Calculated properties

TiW2NiGe8 in Pm | DFT-PBE | mass density: 8.960 g cm⁻³ | mean distance to the closest neighbouring atom: 2.572 Å | length of lattice vector a: 6.593 Å | b-axis length: 3.508 Å | unit-cell edge length c: 8.486 Å | lattice angle β of the conventional cell: 94.77 degrees
orthorhombic InS in Pnnm, (010) surface, 10.7 Å film | DFT-PBEsol | mean distance to the closest neighbouring atom: 2.575 Å | distance between the top and bottom atomic planes of the slab: 7.996 Å | minimum nearest-neighbour distance: 2.534 Å
spinel Ga₂CdO₄ in Fd3̄m, No. 227 | DFT (LDA) | calculated largest eigenvalue gap in the neighborhood of the Fermi level: 1.718 eV | calculated HOMO-LUMO gap: 1.718 eV [measured: band gap = 3.5 eV (powder, diffuse reflectance)]
rhombohedral InGaY₂N₄ in R3̄m, No. 166, neutral indium vacancy, 32-atom supercell | r2SCAN+D3(BJ) (remark: doubtful: the moment doesn't fit the electron count, so bands are partly filled on this k-mesh) | net spin magnetization integrated over the cell: 2.811 μB | largest on-site spin moment: 0.292 μB
orthorhombic SnHfO₄ in Cmmm, No. 65, neutral tin vacancy, 24-atom supercell | DFT-PBEsol | average displacement of first-nearest-neighbor atoms away from the defect site: 0.187 Å | max. displacement of host atoms: 0.497 Å
orthorhombic HfTi₂CN₂ in Imm2, No. 44, neutral hafnium vacancy, 30-atom supercell | DFT-PBEsol | N(E) within ~0.4 eV of EF: 0.276 states/eV per atom
InAl₅Se₄S₂, atomically thin sheet | DFT-r2SCAN (remark: doubtful) | VBM depth below vacuum: 5.86 eV
WGeSi in Cm, (010) surface, 6.9 Å film | DFT-r2SCAN | N(E) within ~0.2 eV of EF: 0.633 states/eV per atom
tetragonal Cd₂Hg₂LuEu₃ in P4̄m2, No. 115 | DFT-PBE | formation energy: -0.43 eV atom⁻¹
Pb2TeS in P4/mmm, (110) surface, 12.6 Å film | DFT-PBE | surface energy per unit area: 0.05 J/m^2
Sn₂Ge₂P₂IBr, atomically thin sheet | HSEsol (remark: doubtful) | EA: 4.21 eV
Fe2PtNi9 in Cmmm | DFT-PBEsol | electron spin polarization in an energy window around EF: -50.51 % | largest on-site spin moment: 2.825 μB